Simulation summary

CdP₂Sn in R3m, (112̄0) slab, 4.2 Å thin film
functional: GGA-PBEsol
theoretical band gap E_g: 1.3 eV
lab value: bulk CdP2Sn (chalcopyrite, I-42d): band gap 1.17 eV

4H-SeZn, (101̄0) slab, 6.9 Å thin film
functional: HSE06@PBE
theoretical band gap E_g: 2.6 eV
lab value: bulk SeZn (F-43m): band gap 2.8 eV (0 K)

PS₃Zn in C2/m
functional: LDA
theoretical band gap E_g: 1.8 eV
lab value: band gap 3.3 eV (optical absorption)

NaCl-type BaTe, (110) slab, 19.7 Å thin film
functional: HSEsol
theoretical band gap E_g: 1.9 eV

AlAsGaSb in P3m1, (112̄0) slab, 4.2 Å thin film
functional: r²SCAN
theoretical band gap E_g: 1.9 eV

Br₇ClMg₂Zn₂, isolated sheet
functional: GGA-PBEsol
theoretical band gap E_g: 3.7 eV

Pt₃Rb₂S₄ in Fmmm
functional: RPBE
theoretical band gap E_g: 1.5 eV

AlGa₃O₆ in R3
functional: GGA-PBEsol
theoretical band gap E_g: 2.8 eV
lab value: Al0.5Ga1.5O3 (alloy, monoclinic beta, C2/m): band gap 5.15 eV (film, XPS energy loss onset)

CsF₆RbTi in P3m1
functional: HSE06
theoretical band gap E_g: 7.1 eV

polar orthorhombic HfO₂ in Pca2₁, (100) slab, 10.5 Å thin film
functional: HSE06@PBE
theoretical band gap E_g: 3.6 eV
lab value: bulk HfO2 (amorphous): band gap 5.7 eV (electron energy loss spectroscopy)

Cd₃S₂Se₂Zn in Pmm2
functional: PBE0
theoretical band gap E_g: 2.6 eV

fluorite CaF₂
functional: LDA
theoretical band gap E_g: 7.0 eV
lab value: optical gap 11.2 eV (VUV reflectance)